Simulation summary

In experiments on BaF2 (Fm-3m), the formation enthalpy is -1207.1 kJ/mol (298 K). r2SCAN+rVV10 gives cubic barium fluoride a ΔHf of -4.22 eV/atom.
r2SCANh predicts that LaAuOS in P4/nmm has a ΔHf of -2.08 eV/atom.
r2SCAN+rVV10 predicts that Zr2CCl2 in P-3m1, trigonal has a ΔHf of -1.79 eV/atom.
r2SCAN predicts that KCuIn2Se4 in Cc, monoclinic has a ΔHf of -0.79 eV/atom.
PBE predicts that BaCaY2O5 in Cmcm has a ΔHf of -3.19 eV/atom.
r2SCAN gives K4MgP2 in R-3m a ΔHf of -0.47 eV/atom.
r2SCAN+rVV10 predicts that MgAl2Te4 in I-4, tetragonal has a ΔHf of -0.69 eV/atom.
As measured, Li3AsO4 (Pmn21) has a formation enthalpy of -1702 kJ/mol (298 K, Barin's thermochemical tables). HSE06 predicts that Li3AsO4 in Pmn21 has a ΔHf of -2.00 eV/atom.
r2SCAN predicts that CsAlTiO4 in R3m, rhombohedral has a ΔHf of -3.01 eV/atom.
r2SCAN+D4 gives As2S3IBr2 in P1, triclinic a ΔHf of -0.10 eV/atom.
In experiments on GaO(OH) (Pnma), the formation enthalpy is -705.1 kJ/mol (powder, from solubility measurements and heat-capacity entropy). r2SCAN predicts that gallium oxyhydroxide in Pca21, orthorhombic has a ΔHf of -1.70 eV/atom.
r2SCAN+rVV10 gives K2CuRhBr6 in Fm-3m, cubic a ΔHf of -1.04 eV/atom.
r2SCAN+U+rVV10 gives Co5O6 in C2/m, monoclinic a ΔHf of -1.04 eV/atom.
r2SCAN gives ThTi2N4 in P212121, orthorhombic a ΔHf of -1.72 eV/atom.
r2SCAN+U gives Li2NiCoO4 in Imma, orthorhombic a ΔHf of -1.59 eV/atom.
r2SCAN+rVV10 predicts that Mn2PN3 in P1 has a ΔHf of -0.70 eV/atom.
r2SCAN+rVV10 gives NaCu4O(PO4)2Cl in P21/c, monoclinic a ΔHf of -1.65 eV/atom.
r2SCAN+D4 predicts that SbAs2S3I3 in P21 has a ΔHf of -0.23 eV/atom.
PBE gives KAgCl4 in I4/mcm a ΔHf of -0.89 eV/atom.
r2SCAN gives Re6BeB2 in Pbcn, orthorhombic a ΔHf of -0.26 eV/atom.
As measured, BaCO3 (Pnma) has a formation enthalpy of -1216.3 kJ/mol, or -2.5212 eV/atom (witherite, 298 K). PBE predicts that witherite (barium carbonate) has a ΔHf of -2.25 eV/atom.
r2SCAN+rVV10 predicts that Co3InN in Pm-3m has a ΔHf of -0.04 eV/atom.
r2SCAN predicts that ZrIrBe in P-62m, hexagonal has a ΔHf of -0.84 eV/atom.
PBE predicts that CeMgAg2 in Fm-3m has a ΔHf of -0.18 eV/atom.
r2SCAN gives Li2MgPd3In2 in Pm, monoclinic a ΔHf of -0.57 eV/atom.
HSE06 gives Ca2MnTeO6 in P21/c, monoclinic a ΔHf of -2.19 eV/atom.
r2SCAN+U predicts that Na4CoO4 in Cmcm has a ΔHf of -1.42 eV/atom.
r2SCAN predicts that ZnBe2N2 in P63mc has a ΔHf of -0.77 eV/atom.
r2SCAN gives AlVO4 in Cmcm a ΔHf of -2.84 eV/atom.
r2SCAN gives NaAg4Pb2O6 in P31m a ΔHf of -0.74 eV/atom.
r2SCAN+rVV10 predicts that CsAg3S2 in C2/m, monoclinic has a ΔHf of -0.51 eV/atom.
Measurements on SnSe (Pnma) find a formation enthalpy of -89.96 kJ/mol. HSEsol predicts that NaCl-type tin(II) selenide has a ΔHf of -0.42 eV/atom.